Calculations on BaCa$_{2}$In$_{6}$O$_{12}$ (P-6, no. 174) with r²SCAN shifted to the HSE06 gap yield a refractive index at 589 nm (across c) of 2.03 and a refractive index at 589 nm (along c) of 2.05.
Calculations on BaPt$_{2}$Se$_{3}$ (P4$_{1}$2$_{1}$2, no. 92) with r²SCAN+rVV10 shifted to the HSE06 gap yield a refractive index at 589 nm (across c) of 3.04 and a refractive index at 589 nm (along c) of 3.72.
With r²SCAN+rVV10 shifted to the HSE06 gap, we obtain for FrSeO$_{2}$Cl (P2$_{1}$/m, no. 11) a refractive index at 589 nm (at 3° from c) of 1.73, a refractive index at 589 nm (along b) of 1.86 and a refractive index at 589 nm (nearly perpendicular to the bc plane) of 2.34.
Calculations on C$_{14}$H$_{13}$N$_{2}$O$_{6}$V (P-1, no. 2) with r²SCAN+rVV10 shifted to the HSE06 gap yield a refractive index at 589 nm (at 39° from a) of 1.67, a refractive index at 589 nm (at 42° from c) of 2.11 and a refractive index at 589 nm (at 32° from b) of 2.78.
With r²SCAN shifted to the HSE06 gap, we obtain for RbV$_{3}$O$_{6}$(SeO$_{3}$)$_{2}$ (P6$_{3}$, no. 173) a refractive index at 589 nm (across c) of 2.27 and a refractive index at 589 nm (along c) of 1.96.
Calculations on CuHgSCl (Pbam, no. 55) with r²SCAN+rVV10 shifted to the HSE06 gap yield a refractive index at 589 nm (along a) of 2.94, a refractive index at 589 nm (along b) of 2.70 and a refractive index at 589 nm (along c) of 2.40.
With r²SCAN+rVV10 shifted to the HSE06 gap, we obtain for C$_{9}$H$_{9}$NO$_{5}$S (P-1, no. 2) a refractive index at 589 nm (at 28° from a) of 1.56, a refractive index at 589 nm (at 32° from c) of 1.94 and a refractive index at 589 nm (at 41° from b) of 2.10.
Experiment gives KGd(SO4)2·H2O (P21/c) a refractive index of 1.602 (single crystal, at 488 nm, greatest principal value, 298 K). With r²SCAN shifted to the HSE06 gap, we obtain for KGd(SO$_{4}$)$_{2}$·H$_{2}$O (P2$_{1}$/c, no. 14) a refractive index at 589 nm (along b) of 1.56, a refractive index at 589 nm (nearly perpendicular to the bc plane) of 1.57 and a refractive index at 589 nm (at 10° from c) of 1.58.
Calculations on Mg$_{2}$VN$_{3}$ (Cmc2$_{1}$, no. 36) with r²SCAN shifted to the HSE06 gap yield a refractive index at 589 nm (along a) of 2.60, a refractive index at 589 nm (along b) of 2.47 and a refractive index at 589 nm (along c) of 2.49.
Calculations on Tl$_{2}$BiF$_{5}$ (Immm, no. 71) with r²SCAN shifted to the HSE06 gap with spin–orbit coupling yield a refractive index at 589 nm (along a) of 1.89, a refractive index at 589 nm (along b) of 1.85 and a refractive index at 589 nm (along c) of 1.93.
With r²SCAN shifted to the HSE06 gap, we obtain for Ce$_{3}$WN$_{6}$ (Cmc2$_{1}$, no. 36) a refractive index at 589 nm (along a) of 3.37, a refractive index at 589 nm (along b) of 3.32 and a refractive index at 589 nm (along c) of 3.41.
Calculations on LiBaNb$_{2}$O$_{6}$F (I-4m2, no. 119) with r²SCAN shifted to the HSE06 gap yield a refractive index at 589 nm (across c) of 2.03 and a refractive index at 589 nm (along c) of 1.99.
With r²SCAN shifted to the HSE06 gap with spin–orbit coupling, we obtain for KPbBr$_{3}$ (R3c, no. 161) a refractive index at 589 nm (across c) of 2.27 and a refractive index at 589 nm (along c) of 2.23.
Calculations on Cs$_{5}$SiP$_{3}$ (Pnma, no. 62) with r²SCAN+rVV10 shifted to the HSE06 gap yield a refractive index at 589 nm (along a) of 3.01, a refractive index at 589 nm (along b) of 2.38 and a refractive index at 589 nm (along c) of 2.97.
Calculations on Rb$_{2}$PoI$_{6}$ (I4/m, no. 87) with r²SCAN+rVV10 shifted to the HSE06 gap yield a refractive index at 589 nm (across c) of 2.80 and a refractive index at 589 nm (along c) of 2.67.
With r²SCAN+rVV10 shifted to the HSE06 gap, we obtain for K2Cu2NpSe4 (C2/m) a refractive index at 589 nm (perpendicular to the ab plane) of 2.50, a refractive index at 589 nm (along b) of 3.02 and a refractive index at 589 nm (along a) of 3.34.
With r²SCAN+rVV10 shifted to the HSE06 gap, we obtain for C9H16CuN2O7 (P-1) a refractive index at 589 nm (at 37° from a) of 1.47, a refractive index at 589 nm (at 44° from b) of 1.67 and a refractive index at 589 nm (at 55° from c) of 1.71.
Calculations on AgCoS2 (P63/mmc) with r²SCAN shifted to the HSE06 gap yield a refractive index at 589 nm (across c) of 3.72 and a refractive index at 589 nm (along c) of 3.82.
Calculations on NaCo₂CrF₈ (Cmmm) with r²SCAN+U shifted to the HSE06 gap yield a refractive index at 589 nm (along a) of 1.55, a refractive index at 589 nm (along b) of 1.53 and a refractive index at 589 nm (along c) of 1.56.
With r²SCAN shifted to the HSE06 gap, we obtain for LiPtInO$_{4}$ (Imma, no. 74) a refractive index at 589 nm (along a) of 2.24, a refractive index at 589 nm (along b) of 2.08 and a refractive index at 589 nm (along c) of 2.14.
Calculations on AgScSe$_{2}$ (Cm, no. 8) with r²SCAN shifted to the HSE06 gap yield a refractive index at 589 nm (at 10° from a) of 3.38, a refractive index at 589 nm (at 35° from c) of 3.55 and a refractive index at 589 nm (along b) of 3.60.
With r²SCAN+U+rVV10 shifted to the HSE06 gap, we obtain for K$_{2}$MnBr$_{5}$ (I4mm, no. 107) a refractive index at 589 nm (across c) of 1.25 and a refractive index at 589 nm (along c) of 1.47.
With r²SCAN+rVV10 shifted to the HSE06 gap, we obtain for Ba$_{4}$SnTe$_{5}$ (I4/mmm, no. 139) a refractive index at 589 nm (across c) of 2.35 and a refractive index at 589 nm (along c) of 3.02.
With r²SCAN+rVV10 shifted to the HSE06 gap, we obtain for PtSe$_{2}$ (R-3m, no. 166) a refractive index at 589 nm (across c) of 5.76 and a refractive index at 589 nm (along c) of 3.78.
Calculations on TlPbSeI (R3m, no. 160) with r²SCAN shifted to the HSE06 gap with spin–orbit coupling yield a refractive index at 589 nm (across c) of 3.78 and a refractive index at 589 nm (along c) of 3.92.
With r²SCAN+rVV10 shifted to the HSE06 gap, we obtain for C$_{16}$H$_{14}$CoN$_{8}$ (P2$_{1}$/c, no. 14) a refractive index at 589 nm (at 15° from a) of 1.67, a refractive index at 589 nm (along b) of 1.68 and a refractive index at 589 nm (at 26° from c) of 1.76.
With r²SCAN+rVV10 shifted to the HSE06 gap, we obtain for CrSbS$_{4}$ (C2/m, no. 12) a refractive index at 589 nm (perpendicular to the bc plane) of 2.97, a refractive index at 589 nm (along b) of 3.53 and a refractive index at 589 nm (along c) of 4.48.
Measurements on ZnSb (Pbca) find a refractive index of 4.3 (single crystal, along c, polarised mid-infrared interference fringes). Calculations on ZnSb (P2$_{1}$/c, no. 14) with r²SCAN+rVV10 shifted to the HSE06 gap yield a refractive index at 589 nm (at 47° from c) of 4.23, a refractive index at 589 nm (at 14° from a) of 4.37 and a refractive index at 589 nm (along b) of 5.91.
Calculations on Rb$_{3}$La$_{2}$PuS$_{6}$ (C2/m, no. 12) with r²SCAN+rVV10 shifted to the HSE06 gap yield a refractive index at 589 nm (nearly perpendicular to the ab plane) of 2.01, a refractive index at 589 nm (at 3° from a) of 2.15 and a refractive index at 589 nm (along b) of 2.16.
With r²SCAN+U shifted to the HSE06 gap, we obtain for Li2MnGeO4 (Pmn21) a refractive index at 589 nm (along a) of 1.77, a refractive index at 589 nm (along b) of 1.76 and a refractive index at 589 nm (along c) of 1.77.
With r²SCAN+U shifted to the HSE06 gap, we obtain for NbV$_{3}$O$_{8}$ (Cm, no. 8) a refractive index at 589 nm (at 9° from b) of 2.30, a refractive index at 589 nm (at 25° from c) of 2.49 and a refractive index at 589 nm (at 42° from a) of 2.94.
With r²SCAN+rVV10 shifted to the HSE06 gap, we obtain for BAsO$_{3}$ (P2$_{1}$/c, no. 14) a refractive index at 589 nm (along b) of 1.79, a refractive index at 589 nm (at 44° from c) of 1.80 and a refractive index at 589 nm (at 28° from a) of 1.88.